DFT results

According to r2SCAN, InGa2As3 in P3m1 has an atomic volume of 24.7 Å³ per atom.

At the rSCAN level, Co3Pt2Ni3 in P-4m2 (-0.8% biaxial strain in the (001) plane) (remark: doubtful) shows an atomic volume of 11.9 Å³ per atom.

At the PBE+D3(BJ) level, Pt2SSe3 in Cm shows an atomic volume of 19.1 Å³ per atom.

According to PBE+D3(BJ), SnPtS4 in P2/m (+1% biaxial strain in the (100) plane) has an atomic volume of 20.2 Å³ per atom.

At the LDA level, ZrSiC2 in P3m1 shows an atomic volume of 12.8 Å³ per atom.

At the PBE level, CdHgTe2 in P-4m2 shows an atomic volume of 36.3 Å³ per atom.

At the PBE level, Y2MgSe4 in P3m1 (at 1.5 GPa) shows an atomic volume of 32.5 Å³ per atom.

At the PET-OMat-S (machine-learned potential) level, RbBiO3 in Pm-3m shows an atomic volume of 16.3 Å³ per atom.

At the MACE-MPA-0 (machine-learned potential) level, Ge5SiN8 in Pm shows an atomic volume of 12.3 Å³ per atom.

At the r2SCAN level, MgTiCo6C2 in P4/mmm (-1% uniaxial strain along [100]) shows an atomic volume of 10.3 Å³ per atom.

At the PET-OMAD-S+D3(BJ) (machine-learned potential) level, In5AlN6 in P3m1 shows an atomic volume of 14.4 Å³ per atom.

According to PBE, YCu in Pm-3m has an atomic volume of 21.2 Å³ per atom.

Measurements on unstrained SiO2 (P41212) find a volume of 14.11 Å³/atom (10 K, diffraction). According to PBEsol, alpha-cristobalite silicon(IV) oxide (-1.5% uniaxial strain along [001]) has an atomic volume of 14.4 Å³ per atom.

At the r2SCAN+rVV10 level, CoPbH3 in Cmcm (+2.4% biaxial strain in the (010) plane) shows an atomic volume of 11.5 Å³ per atom.

At the PBE level, TiMoCoAl5 in P4/mmm (+1% uniaxial strain along [100]) shows an atomic volume of 14.7 Å³ per atom.

According to vdW-DF-C09, NbVNi6 in C2/m has an atomic volume of 11.4 Å³ per atom.

As measured, FeAs (Pnma) has a volume of 13.82 Å³/atom (diffraction). According to LDA, MnP-type iron monoarsenide in Pnma has an atomic volume of 12.6 Å³ per atom.

At the r2SCAN level, CaMgS2 in P4/mmm shows an atomic volume of 20.6 Å³ per atom.

Experiment gives As (R-3m) a volume of 21.53 Å³/atom (diffraction). According to PW91, gray As in R-3m has an atomic volume of 23.0 Å³ per atom.

When unstrained LiAg (Pm-3m) is measured, the volume is 15.90 Å³/atom (diffraction). At the PBEsol level, CsCl-type LiAg in Pm-3m (-1% uniaxial strain along [110]) shows an atomic volume of 15.0 Å³ per atom.

According to PBEsol, CoNiTe2 in P-3m1 has an atomic volume of 17.2 Å³ per atom.

According to PET-OMat-S (machine-learned potential), Cr3GaB4 in Pmmm has an atomic volume of 8.8 Å³ per atom.

In the lab, NiWO4 (P2/c) shows a volume of 10.65 Å³/atom (diffraction). At the PBE level, NiWO4 in P2/c (spins alternating (100) planes) shows an atomic volume of 10.9 Å³ per atom.

According to PBEsol, Sn2GeSi in R3m (at 1 GPa) has an atomic volume of 27.2 Å³ per atom.